Computed values

According to DFT (PBEsol), a Pb$_{\mathrm{Ga}}$ center (site 1 of 2) in monoclinic Al$_3$Ga$_2$InAs$_6$ (Pm, No. 6) (site fraction 1/4) has a lattice constant a of 7.136 angstrom, a lattice parameter b of 4.104 angstrom, a unit cell dimension c of 10.06 angstrom, an average of the 4 shortest interatomic distances from the doping site of 2.743 angstrom and a relative change in mean atomic volume of 3.311 %.

According to DFT (LDA), beta-tin Si (remark: doubtful: the k-mesh, or the interpolation on it, may be too coarse) has a D(E) averaged from about 0.4 eV below to about 0.4 eV above E$_F$ of 0.392 states/eV per atom.

According to r2SCAN+D3(BJ), 3R-MoSSe (R3m, No. 160) has a mean atomic volume of 19.1 Å³ per atom.

According to DFT (PBEsol), Ta3SiGe5 (C2) has a mean bond length at the Si site for 14-fold coordination of 2.914 angstrom and a mean bond length at the Ge site for 14-fold coordination of 2.921 angstrom.

According to DFT (r2SCAN), a (001) thin film of Cu$_2$S (roughly 8 Å in thickness, outermost Cu sites occupied by Ag) has an electron affinity of 3.03 eV.

At the PBE0@PBE level, a V$_{\mathrm{Se}}^{×}$ center (site 4 of 4) in trigonal ordered Mg$_{0.5}$Zn$_{0.5}$S$_{0.5}$Se$_{0.5}$ (P3m1, No. 156) (48-atom simulation cell) shows a theoretical largest energy gap near the Fermi level of 2.991 eV and a theoretical E$_{LUMO}$ − E$_{HOMO}$ of 2.991 eV.

According to WC, rhombohedral MnAsO$_3$ (R3m, No. 160) has a D(E) averaged from about 0.4 eV below to about 0.4 eV above E$_F$ of 0.149 states/eV per atom, a spin polarization ratio near the Fermi energy of 96.71 % and a maximum atom-resolved spin moment of 3.249 μ_B.

At the MACE-MPA-0+D3(BJ) (machine-learned potential) level, a nanosheet of rhombohedral BiSbSTe$_2$ (R3m, No. 160) (thickness 1 layer) shows a cleavage energy E$_{cl}$ of 0.41 J m-2.

At the DFT (PBE) level, a (001) slab of orthorhombic Ni$_3$GeSi$_2$ (Pmmn, No. 59) (slab thickness = 4.8 Å) shows an avg. NN distance r$_{NN}$ of 2.319 angstrom, a slab thickness between the outermost nuclei of 3.006 angstrom and a minimum interatomic distance of 2.287 angstrom.

According to DFT (PBE), a (100) film of Nb2Mo3 (about 13 Å thick ({211} on the underlying cubic axes), with Ta for the outermost Mo) has an avg. NN distance r$_{NN}$ of 2.704 angstrom, a distance between the outermost atomic planes of 11.62 angstrom and a minimum distance d$_{min}$ from a substitution site to any atom in the rest of the slab of 2.645 angstrom.

At the PET-OMAD-S (machine-learned potential) level, orthorhombic SnSi$_2$Ge$_3$ (Imm2, No. 44) shows a ΔE$_f$ of 0.04 eV atom⁻¹.

At the DFT (PBEsol) level, beta-Na$_3$PS$_4$ shows a ΔE$_f$ of -0.90 eV atom⁻¹.

At the DFT (r2SCAN) level, a (100) slab of tetragonal CuZrSi$_2$ (P4/nmm, No. 129) (slab thickness = 5.5 Å) (remark: doubtful: it includes the strain energy of another functional's geometry) shows a surface energy γ of 2.03 J m-2.

According to DFT (PBEsol), a V$_{\mathrm{Ga}}^{×}$ center in rhombohedral ordered In$_{0.75}$Ga$_{0.25}$P (R3m, No. 160) (32-atom simulation cell) has an average outward breathing displacement of the defect's nearest neighbours of -0.119 angstrom and a max. displacement of host atoms of 0.544 angstrom.

At the DFT (r2SCAN) level, a sheet of HfSnS2Se2 (Pm) (1 layer) (remark: doubtful: it includes the strain energy of another functional's geometry) shows a ΔE$_f$ of -1.01 eV atom⁻¹.

At the DFT (r2SCAN) level, a (100) slab of monoclinic ordered Zr$_{0.5}$Ti$_{0.5}$Ge$_{0.5}$Si$_{1.5}$ (C2, No. 5) (slab thickness = 6.6 Å) shows a D(E) averaged from about 0.2 eV below to about 0.2 eV above E$_F$ of 0.516 states/eV per atom.

At the HSEsol level, a sheet of WMoSe4 (Pmma) (2 layers) shows an ionization potential (IP) of 5.48 eV.

According to rev-vdW-DF2, alpha-SnO (P4/nmm) has a mean atomic volume of 17.9 Å³ per atom. As measured, SnO (P4/nmm) has a volume of 18.13 Å³/atom (296 K, diffraction).

At the B3LYP level, a two-dimensional crystal of GeBiSbTe4 (R3m, no. 160) (layer count 1) shows a theoretical smallest valence-to-conduction band gap at the same k-point of 1.219 eV. In experiments on bulk GeBiSbTe4 (trigonal, R-3m), the band gap is 0.2 eV.

At the PET-OMat-S (machine-learned potential) level, rhombohedral Co$_6$Ir (R-3, No. 148) shows a G$_H$ of 93.13 GPa, a Young's modulus (Voigt–Reuss–Hill average) of 234.2 GPa, an elastic stiffness c11 of 316.1 GPa, an elastic stiffness c12 of 96.80 GPa, an elastic stiffness c13 of 68.81 GPa and an elastic stiffness c33 of 346.6 GPa.

At the DFT (LDA) level, cubic PtBaSi (P2$_1$3, No. 198) shows a D(E) averaged from about 0.4 eV below to about 0.4 eV above E$_F$ of 0.278 states/eV per atom.

According to DFT (LDA), a Cd$_{\mathrm{Ga}}$ center (site 2 of 3) in monoclinic ordered In$_{0.2}$Ga$_{0.6}$Al$_{0.2}$As (Cm, No. 8) (site fraction 1/9) has a theoretical E$_{LUMO}$ − E$_{HOMO}$ of 0.000 eV.

At the DFT (r2SCAN) level, rhombohedral ordered Sn$_{0.25}$Si$_{0.75}$ (R3m, No. 160) shows a lattice constant a of 4.044 angstrom and a unit cell dimension c of 19.91 angstrom.

At the WC level, an O$_{\mathrm{i}}^{×}$ center in α-Li$_3$Sb (24-atom host supercell, Sb-rich regime) (remark: doubtful: it includes the strain energy of another functional's geometry) shows a formation energy E$_f$ of -2.42 eV.